{"formula": "lithium hydride", "sg": "P6_3/mmc", "measured": "LiH (Fm-3m): volume 8.16 Å³/atom (diffraction)", "xc": "PBEsol", "remark": "doubtful", "volume [Å3/atom]": 9.1}
{"formula": "Ga2SbPSe6", "case": "nanosheet", "xc": "revPBE", "remark": "doubtful", "E_vac − E_CBM [eV]": 4.30}
{"formula": "Mg2GaVP4", "sg": "I-4", "case": "+2% biaxial strain in the (100) plane, other dimensions held", "xc": "optB88-vdW", "E_strain [meV atom⁻¹]": 7.394, "avg. in-plane stress (+ = tension) [GPa]": 2.492}
{"formula": "CuGaI4", "sg": "I-4", "measured": "volume 35.91 Å³/atom (diffraction)", "xc": "PET-OMAD-S (machine-learned potential)", "volume [Å3/atom]": 35.2}
{"formula": "zinc blende ZnSe", "case": "+2% biaxial strain in the (001) plane", "xc": "RPBE+D3", "E_strain [meV atom⁻¹]": 3.344, "avg. in-plane stress (+ = tension) [GPa]": 1.239}
{"formula": "Fe3Co5", "sg": "Pmm2", "case": "+1.5% uniaxial strain along [001]", "xc": "PBE", "theoretical energy gap [eV]": 0.00}
{"formula": "ordered CdS0.5Se0.5", "sg": "P3m1", "case": "+1.5% biaxial strain in the (11-20) plane", "xc": "PBEsol", "remark": "without LO-TO splitting", "highest Γ-point phonon frequency [1/cm]": 257}
{"formula": "Mg4SSeTe2", "sg": "Aem2", "xc": "PBEsol", "ρ [g/cm^3]": 3.382, "mean NN distance [angstrom]": 2.556, "cell parameter a [angstrom]": 8.680, "cell length b [angstrom]": 8.660, "c-axis length [angstrom]": 12.11}
{"formula": "ZnLa2P2Te", "sg": "P-6m2", "case": "+1.5% biaxial strain in the (0001) plane", "xc": "PBE", "frequency of the lowest Γ-point optical mode (negative values denote imaginary frequencies) [1/cm]": 33.59}
{"formula": "YScB2S6", "sg": "R-3", "xc": "r2SCAN", "directional harmonic mean hole mass ⟨1/mh*⟩⁻¹ [m_0]": 0.645}
{"formula": "MgV2O4", "sg": "I4_1/amd", "case": "+1% biaxial strain in the (001) plane, other dimensions held", "xc": "PBEsol", "density of states within about 0.4 eV of the Fermi energy [states/eV per atom]": 0.651, "E_strain [meV atom⁻¹]": 2.595, "avg. in-plane stress (+ = tension) [GPa]": 3.873}
{"formula": "BaFe2PAs", "sg": "I4mm", "case": "-1.5% biaxial strain in the (110) plane", "xc": "PBEsol", "cell parameter a [angstrom]": 3.819, "c-axis length [angstrom]": 12.08, "ρ [g/cm^3]": 6.691, "mean NN distance [angstrom]": 2.411, "smallest first-neighbour distance of barium [angstrom]": 3.261, "largest Ba–ligand distance in the first coordination shell [angstrom]": 4.167}
{"formula": "rutile zinc fluoride", "sg": "P4_2/mnm", "case": "-3% uniaxial strain along [001]", "measured": "unstrained ZnF2 (P42/mnm): volume 11.56 Å³/atom (293 K, diffraction)", "xc": "PBE+D3", "volume [Å3/atom]": 11.9}
{"formula": "NdIrGe3", "sg": "I4mm", "xc": "PET-OMat-S (machine-learned potential)", "frequency of the lowest Γ-point optical mode (negative values denote imaginary frequencies) [1/cm]": 74.92}
{"formula": "YTaBr2Cl6", "sg": "P1", "case": "-0.5% uniaxial strain along [001]", "xc": "PBE+D3(BJ)", "effective mass of electrons [m_0]": 2.21}
{"formula": "YGaAl4N6", "sg": "Cm", "xc": "HSE06", "theoretical energy gap [eV]": 4.06}
{"formula": "Pb2BiVO6", "sg": "P4/mmm", "case": "at 3 GPa", "xc": "PBEsol", "remark": "not the ground state; doubtful", "density of states at the Fermi level [states/eV per atom]": 0.188}
{"formula": "hexagonal iron germanide", "sg": "P6/mmm", "xc": "PBE", "heat of formation [eV atom⁻¹]": -0.13}
{"formula": "ordered AlP0.75As0.25", "sg": "R3m", "case": "+4.5% shear strain between [0001] and [11-20]", "xc": "PBE", "frequency of the lowest Γ-point optical mode (negative values denote imaginary frequencies) [1/cm]": 67.57, "ε∞ (isotropic average)": 8.497, "direction-averaged n(0)": 2.915}
{"formula": "2H-tungsten diselenide", "sg": "P6_3/mmc", "case": "-3.6% uniaxial strain along [0001]", "measured": "unstrained WSe2 (P63/mmc): highest zone-centre phonon 310 cm⁻¹ (resonant Raman scattering)", "xc": "GFN1-xTB (tight binding)", "remark": "without LO-TO splitting", "highest Γ-point phonon frequency [1/cm]": 314}
{"formula": "WMoIrPt", "sg": "Pmm2", "case": "+1% uniaxial strain along [001]", "xc": "r2SCAN", "volume [Å3/atom]": 15.1}
{"formula": "NbWS4", "case": "nanosheet", "xc": "WC", "heat of formation [eV atom⁻¹]": -1.04}
{"formula": "In2NiF4", "sg": "I4/mmm", "xc": "PBEsol", "remark": "not the ground state", "largest atomic spin magnetic moment [μB]": 1.683}
{"formula": "ordered Hf0.25Zr0.25Ti0.5O2", "sg": "Pm", "case": "+0.8% biaxial strain in the (001) plane", "xc": "PBE", "E_strain [meV atom⁻¹]": 0.621, "avg. in-plane stress (+ = tension) [GPa]": 0.739}